Calculated properties

- Ga4PNAs2 (space group Pm): GFN1-xTB (tight binding) average volume per atom 20.8 Å^3/atom
- wurtzite InN (space group P63mc): PBE+D3 average volume per atom 16.2 Å^3/atom [expt.: volume 15.39 Å³/atom (diffraction)]
- CdMnPI (space group P3m1): PBE average volume per atom 23.7 Å^3/atom
- La5YTa2O14 (space group C2/m): MACE-MPA-0 (machine-learned potential) average volume per atom 15.0 Å^3/atom
- hcp nickel (space group P63/mmc): PBE average volume per atom 10.9 Å^3/atom [expt.: Ni (Fm-3m): volume 10.94 Å³/atom (diffraction)]
- ordered Al0.75In0.25P0.5As0.5 (space group P1): PET-OMAD-S+D3(BJ) (machine-learned potential) average volume per atom 22.2 Å^3/atom
- perovskite TiYO3: SevenNet-0 (machine-learned potential) average volume per atom 11.8 Å^3/atom [expt.: volume 11.55 Å³/atom (293 K, diffraction)]
- Al3Ir (space group C2/m): SevenNet-l3i5 (machine-learned potential) average volume per atom 14.9 Å^3/atom
- α-zirconium: PBE average volume per atom 23.3 Å^3/atom [expt.: volume 23.28 Å³/atom (diffraction)]
- Co (space group Fm-3m): PET-OMat-S (machine-learned potential) average volume per atom 10.9 Å^3/atom [expt.: volume 11.13 Å³/atom (291 K, diffraction)]
- MoW6 (space group C2/m): EAM (force field) average volume per atom 15.9 Å^3/atom
- zinc telluride (ZnTe): bond-order (force field) average volume per atom 27.4 Å^3/atom [expt.: volume 28.08 Å³/atom (diffraction)]
- In3PAs2 (space group Pmm2): PBEsol average volume per atom 27.2 Å^3/atom
- ordered Hf0.5Zr0.5Zn (space group Cmm2): PBE average volume per atom 18.7 Å^3/atom
- CdSe2O5 (space group C2/c): PBEsol average volume per atom 15.0 Å^3/atom [expt.: volume 14.89 Å³/atom (298 K, diffraction)]
- silver indium disulfide (AgInS2) (space group Pna21): PBEsol average volume per atom 23.9 Å^3/atom [expt.: volume 24.22 Å³/atom (diffraction)]
- rhombohedral lithium metaniobate (space group R3c): r2SCAN average volume per atom 10.8 Å^3/atom [expt.: volume 10.55 Å³/atom (diffraction)]
- ordered CdS0.5Se0.5 (space group Pmn21): PET-OMAD-S (machine-learned potential) average volume per atom 26.4 Å^3/atom
- RhRu (space group C2): PBEsol average volume per atom 13.4 Å^3/atom
- ZrCo2Si2 (space group Fmmm): PBEsol average volume per atom 13.1 Å^3/atom
- NbTiO4 (space group P21/c): PBE average volume per atom 11.4 Å^3/atom
- ordered HgAl0.5In1.5Se4 (space group C2): PBEsol average volume per atom 27.7 Å^3/atom
- corundum-type Ti2O3 (space group R-3c): AM05 average volume per atom 10.2 Å^3/atom [expt.: volume 10.44 Å³/atom (diffraction)]
- ordered Ge0.75Si0.25 (space group P-4m2): GFN1-xTB (tight binding) average volume per atom 23.7 Å^3/atom
- Sn4Cu (space group Ccce): r2SCAN average volume per atom 24.0 Å^3/atom
- β-gallium sesquioxide: r2SCAN average volume per atom 10.6 Å^3/atom [expt.: volume 10.44 Å³/atom (273 K, diffraction)]
- BiFe2V2As (space group P-4m2): PBEsol average volume per atom 15.1 Å^3/atom
- ordered SrZr0.75Ti0.25O3 (space group Im-3m): PBE average volume per atom 13.9 Å^3/atom
- Ru3Co3Lu2B4 (space group Cmmm): PBEsol average volume per atom 11.6 Å^3/atom
- SnGeSTe (space group R3m): PET-OMAD-S (machine-learned potential) average volume per atom 25.1 Å^3/atom
- Zr3HfC3N (space group Amm2): PET-MAD-S 1.6 (machine-learned potential) average volume per atom 12.7 Å^3/atom
- Ga2PAs (space group Cm): PBEsol average volume per atom 21.3 Å^3/atom